Simulation summary

Within PW91, a (110) slab of ordered Ti₀.₅Zr₀.₅C [P4/mmm] (6.8 Å thick film) is found to have a vacuum work function of 3.85 eV. Within DFT (LDA), a 2D sheet of VSeTe [P3̄m1] (2L) is found to have a vacuum work function of 5.13 eV. Within DFT-PBEsol, the (001) surface of TaB [Cmcm] (9.4 Å film) is found to have a vacuum work function of 3.69 eV. Measurements on TaB (Cmcm) find a work function of 2.89 eV. Within DFT-PBEsol, a (100) slab of NbTiSi₂ [Immm] (5.4 Å thick film) is found to have a vacuum work function of 4.16 eV. Within DFT-PBEsol, a (112̄0) slab of IrRu [R3̄m] (8.1 Å thick film) is found to have a vacuum work function of 4.69 eV. Within DFT (LDA), a (110) slab of VTiGe₂Si₂ [F222] (4.1 Å thick film) is found to have a vacuum work function of 4.46 eV. Within RPBE, the (11-20) surface of CoAg [P-6m2] (8.1 Å film) is found to have a vacuum work function of 3.78 eV. A film with its surfaces parallel to the (110) planes of FeTiSb (thickness of about 8 Å, with substitution of the outermost Ti by Mn) was studied in DFT (LDA), where its vacuum work function equals 4.64 eV. A film with its surfaces parallel to the (111) planes of Ir₃Nb (thickness of about 9 Å, with substitution of the outermost Ir by Rh) was studied in WC, where its vacuum work function equals 5.11 eV. Within DFT-r2SCAN, a (001) slab of ε-FeSi-type nickel monosilicide (6.7 Å thick film) is found to have a vacuum work function of 4.68 eV. Experimentally, NiSi (Pnma) has a work function of 4.84 eV. Within DFT-PBE, a (112̄0) slab of VNbN₂ [P3m1] (9.3 Å thick film) is found to have a vacuum work function of 3.83 eV. The (010) surface of VTaSe4 [Cmmm] (8.9 Å film) was studied in DFT-PBE, where its vacuum work function equals 5.09 eV. Within DFT-PBE, a (100) slab of NiBaS₂ [P4/nmm] (8.7 Å thick film) is found to have a vacuum work function of 3.87 eV. Within DFT-PBE, a (100) slab of PdPtGe₂ [Pmn2₁] (7.4 Å thick film) is found to have a vacuum work function of 4.59 eV. A (001) slab of Sn₄Pd [Ccce] (6.4 Å thick film) was studied in DFT-PBEsol, where its vacuum work function equals 4.17 eV. Within DFT-PBE, a (101̄0) slab of hcp ruthenium [P6₃/mmc] (9.4 Å thick film) is found to have a vacuum work function of 4.73 eV. When it is measured, the work function is 4.6 eV (single crystal, (10-10) face, recommended from several methods). A (001) slab of face-centered cubic copper (10.9 Å thick film) was studied in DFT-PBE, where its vacuum work function equals 4.54 eV. When the (001) surface of Cu (Fm-3m) is measured, the work function is 4.6 eV (single crystal, (001) face). The (010) surface of RuWO5 [Amm2] (3.9 Å film) was studied in DFT (LDA), where its vacuum work function equals 6.00 eV. A (001) slab of AgTi₂ [I4/mmm] (11.9 Å thick film) was studied in DFT-PBE, where its vacuum work function equals 3.91 eV. Within DFT-PBE, a film with its surfaces parallel to the (112̄0) planes of calcium magnesium silicide (about 9 Å thick, orientation given in the ordered crystal's axes, with scandium in place of the outermost magnesium) is found to have a vacuum work function of 3.45 eV. Within PBE+D3(BJ), a 2D sheet of SnTi₂ZrTe₈ [P2/m] (1-layer) is found to have a vacuum work function of 4.94 eV. A film with its surfaces parallel to the (111) planes of Ga₂Au (thickness of about 14 Å, with substitution of the outermost Ga by In) was studied in DFT-PBEsol, where its vacuum work function equals 3.90 eV. A film with its surfaces parallel to the (110) planes of VIr (thickness of about 8 Å, with substitution of the outermost Ir by Pt) was studied in DFT-r2SCAN (remark: doubtful), where its vacuum work function equals 4.67 eV. Within DFT-PBEsol, a (010) slab of VMnP₂ [Pmn2₁] (5.3 Å thick film) (remark: doubtful) is found to have a vacuum work function of 4.98 eV. Within DFT-PBE, a (112̄0) slab of Cr₂NCl [P3m1] (9.4 Å thick film) is found to have a vacuum work function of 4.57 eV. A (112̄0) slab of ordered TaAs₀.₅P₀.₅ [P6̄m2] (10.0 Å thick film) was studied in DFT-PBEsol, where its vacuum work function equals 4.28 eV. A (10-10) film of CrTe (about 10 Å thick) was studied in DFT (LDA), where its vacuum work function equals 4.68 eV. Within PW91, the (001) surface of Na [Pm-3n] (4.1 Å film) is found to have a vacuum work function of 2.62 eV. As measured, Na (Im-3m) has a work function of 2.75 eV. Within MS2, an As(S) center in a sheet of copper tungsten sulfide (As doping level: 25%) (remark: doubtful) is found to have a vacuum work function of 5.69 eV. A (111) slab of fcc nickel (6.0 Å thick film) was studied in DFT (LDA), where its vacuum work function equals 5.31 eV. Measurements on it find a work function of 5.22 eV (fcc, single crystal, (111) face, thermionic emission). Within DFT-r2SCAN, a (010) slab of ordered PtGe₀.₅Si₀.₅ [P2₁/m] (3.6 Å thick film) is found to have a vacuum work function of 4.98 eV. Within PBE+D3, a (112̄0) slab of In₂AuAgO₄ [P6̄m2] (6.6 Å thick film) is found to have a vacuum work function of 4.65 eV.